Within LDA, Ga5N4Sb (Imm2) is found to have a calculated band gap of 0.0 eV.
Within PET-MAD-S 1.6 (machine-learned potential), Mo2P3 (P-6m2) (+2.25% biaxial strain in the (0001) plane) (remark: without LO-TO splitting) is found to have a highest zone-center phonon frequency of 545 cm⁻¹.
Within AM05, In3BP3Sb (Amm2) is found to have a mean electron effective mass of 0.05 electron masses.
Within LDA, LiSr2O6I (R-3) is found to have a hole mass (harmonic mean over directions) of 1.832 m_e.
SiSe2 (I-42d) (at 6 GPa) was studied in r2SCAN, where its lattice constant a equals 5.303 Å, its lattice constant c equals 9.489 Å, its density equals 4.631 g/cm³, its mean distance to the nearest neighbour equals 2.259 Å, its shortest distance from Se to its first shell of neighbours equals 2.259 Å and its longest distance from Se to its first shell of neighbours equals 2.259 Å. As measured, SiSe2 (Ibam) at ambient pressure has a density of 3.65 g/cm³.
Ta5Cr (C2/m) (+2% uniaxial strain along [001], other dimensions held) was studied in PET-OMat-S (machine-learned potential), where its energy relative to the unstrained cell equals 5.147 meV/atom and its uniaxial stress, positive in tension equals 4.743 GPa.
Within MACE-MPA-0+D3(BJ) (machine-learned potential), CdHgZn2S4 (Cm) (+1.5% uniaxial strain along [010]) is found to have a volume of 22 Å³ per atom.
Within PET-OMat-S (machine-learned potential), PdPt2Cu (P4/mmm) is found to have a highest zone-centre vibration of the computed cell of 233.0 cm⁻¹ and an energy of mixing from Pd3Cu and Pt3Cu in the Pm-3m structure of -0.486 meV/atom.
Within PET-OMat-S (machine-learned potential), Ir2CoCuAl4 (C222) is found to have a formation energy of -0.6 eV per atom.
HfAu5 (P-62m) was studied in r2SCAN, where its formation energy equals -0.3 eV per atom.
Within PBEsol, half-Heusler NbRuSb (F-43m) (-2.4% biaxial strain in the (001) plane) is found to have a calculated smallest direct gap of 1.288 eV.
Within r²SCAN+D3(BJ), Cs2NaIrCl6 (Fm-3m) is found to have a static dielectric constant of 6.
Within HSE06, Zr2Te3SeCl4 (Cm) is found to have a calculated smallest direct gap of 1.768 eV.
BaLaTe2 (R-3m) was studied in HSE06, where its density of states within about 0.2 eV of the Fermi level equals 0.429 states/eV per atom and its mean Fermi velocity equals 6.005 10⁵ m/s.
BaMgGa2Al (I-4m2) was studied in optPBE-vdW, where its formation energy equals -0.4 eV per atom.
Within HSE06, ZnLaRu2Ge2 (P4mm) (on the lattice of MgLaRu2Ge2) is found to have a density of states within about 0.2 eV of the Fermi level of 0.286 states/eV per atom.
Within PBEsol, Ba2AuO2F (R-3m) is found to have a volume of 22 Å³ per atom.
MoTiCN (P2/m) was studied in HSE06, where its formation energy equals -0.8 eV per atom.
TlGeP (P3m1) (on the lattice of AlGeP) was studied in HSE06, where its calculated smallest direct gap equals 0.800 eV.
Within BEEF-vdW, wurtzite InAs (P63mc) (-1.5% biaxial strain in the (0001) plane) is found to have a calculated band gap of 0.0 eV. Experiment gives InAs (wurtzite, P63mc) a band gap of 0.48 eV (nanostructure, 10 K, polarized photocurrent spectroscopy).
Within PET-OMat-S (machine-learned potential), InGaAl2N4 (I-42m) (-2.4% biaxial strain in the (001) plane) is found to have a volume of 12 Å³ per atom.
Within SevenNet-0 (machine-learned potential), LaCu2InO4 (P-3m1) (+3% biaxial strain in the (0001) plane) is found to have a volume of 17 Å³ per atom.
Within EAM (force field), PtAl4 (R-3m) (on the lattice of NiAl4) is found to have a lowest optical phonon at the zone centre (negative if imaginary) of 66.11 cm⁻¹.
CoGe2 (Cmce) (+1.8% shear strain between [001] and [100]) was studied in LDA, where its density of states within about 0.4 eV of the Fermi level equals 0.473 states/eV per atom.